Simulation summary

DFT-PBE predicts that GeSiO4 (P321) has an a-axis lattice constant of 5.162 angstrom, a unit-cell parameter c of 8.954 angstrom, a mass per unit volume of 2.647 g/cm3 and a mean nearest-neighbor separation of 1.674 angstrom. Experiment gives unstrained CsSnI3 (Pnma) a volume of 43.59 Å³/atom (300 K, diffraction). DFT-PBEsol predicts that cubic CsSnI3 (Pm-3m) (-1.6% biaxial strain in the (111) plane) has a V/N of 46.2 Å³ per atom. DFT (r2SCAN) predicts that Si3As3N (P6_3/m) (biaxially strained by +1.5% in the (0001) plane) has a strain energy E_s of 4.046 meV per atom and an average in-plane stress (tensile positive) of 2.151 GPa. DFT-PBEsol predicts that ScY3Si6N8O6 (Cm) (uniaxial [100] strain of -0.5%) has a V/N of 11.5 Å³ per atom. WC predicts that Pb3Se2Te (Immm) has a computed lowest direct bandgap of 0.336 eV. DFT (r2SCAN) predicts that MnFe2Pd4Ni5 (Pmm2) (-2% biaxial strain in the (001) plane) has a computed bandgap energy of 0.00 eV. HSE06@PBE predicts that GeSi2N4 (P2_1/m) (biaxially strained by -0.8% in the (001) plane) has a computed bandgap energy of 5.09 eV. optB86b-vdW predicts that ReNi2Si (Fm-3m) has a density of states within about 0.2 eV of the Fermi energy of 1.187 states/eV per atom, an average Fermi velocity of 2.476 10⁵ m/s and a spin polarization around the Fermi energy of -4.63 %. PET-OMat-S (machine-learned potential) gives Al2SbAs (R3m) (-2.4% biaxial strain in the (0001) plane) a strain energy E_s of 12.00 meV per atom and an average in-plane stress (tensile positive) of -3.098 GPa. PET-OMat-S (machine-learned potential) gives MnFePtNi5 (P4/mmm) (-3% biaxial strain in the (100) plane) a strain energy E_s of 15.29 meV per atom and an average in-plane stress (tensile positive) of -8.320 GPa. DFT-PBE gives Sn2BiTaO6 (R-3) a θ_D from the mean sound velocity of 285.5 K. PET-OMAD-S (machine-learned potential) predicts that Mo2WVSi8 (I-4m2) has an incompressibility of 198 GPa. SCAN predicts that PtLi2 (P6_3/mmc) has a density of states within about 0.2 eV of the Fermi energy of 0.121 states/eV per atom. DFT-PBE predicts that AlLaSi (I4_1md) (biaxially strained by +1% in the (001) plane) has a V/N of 23.2 Å³ per atom. DFT (LDA) gives Pb2HfZrO6 (P4/mmm) (at 16 GPa) an a-axis lattice constant of 3.997 angstrom, a unit-cell parameter c of 7.997 angstrom, a mass per unit volume of 10.14 g/cm3, a mean nearest-neighbor separation of 2.160 angstrom, a shortest Zr nearest-neighbour distance of 1.999 angstrom and a ΔV/V of -7.015 %. DFT-PBE gives Fe3CdSn (R3m) a net spin moment of 1.29 μ_B/atom.